| formula | space group | theory | elastic constant C12 [GPa] | elastic constant C44 [GPa] | largest spin moment on one atom [μB] | Poisson's ratio (Hill average) | longitudinal speed of sound in a polycrystal [km/s] | transverse speed of sound in a polycrystal [km/s] | experimental value |
|---|---|---|---|---|---|---|---|---|---|
| Co | Fm-3m | LDA | 210.0 | 170.7 | 1.595 | 0.296 | 6.618 | 3.560 | C12 = 160 GPa (298 K), C44 = 92 GPa (298 K), Poisson's ratio = 0.337 (β (fcc), 298 K); Co (P63/mmc): transverse speed of sound = 3000 m/s; Co (cubic close-packed (fcc), nanocrystalline, Fm-3m): ordered moment = 1.8 μB (film, 21.6 nm, for Co, 300 K, SQUID magnetometry); Co (hcp, P63/mmc): longitudinal speed of sound = 5798 m/s (polycrystal) |